Computed values

* Fe₃C₂ (space group I4/mmm, no. 139), (001) biaxial strain, ε = +0.5%: PBE net spin moment 0.84 Bohr magnetons per atom
* YMn₂GeC (space group Cmcm, no. 63), ferromagnetic (100) planes stacked antiferromagnetically: r²SCAN net spin moment 0.00 Bohr magnetons per atom
* MnFe₄B₂P (space group I4/mcm, no. 140), (100) biaxial strain, ε = -3%: PBEsol net spin moment 0.94 Bohr magnetons per atom; vs experiment: unstrained MnFe4B2P (alloy, tetragonal Cr5B3 type, I4/mcm): saturation moment per atom 0.9387 μB (5 K, SQUID magnetometry)
* Mo6CoPt (space group Pm-3): PBE net spin moment 0.23 Bohr magnetons per atom
* IrCo₂ (space group P3̄m1, no. 164), -2.4% [0001] uniaxial strain: PBE (remark: not the ground state) net spin moment 1.09 Bohr magnetons per atom
* CrFe2CoNi8 (space group P4/mmm): revPBE net spin moment 1.03 Bohr magnetons per atom
* Fe₂Co₃Pt₃ (space group P4̄m2, no. 115), in the unit cell of Fe₂Co₃Ni₃: LAK net spin moment 1.52 Bohr magnetons per atom
* ilmenite-type MnSnO₃: PBEsol+U net spin moment 0.00 Bohr magnetons per atom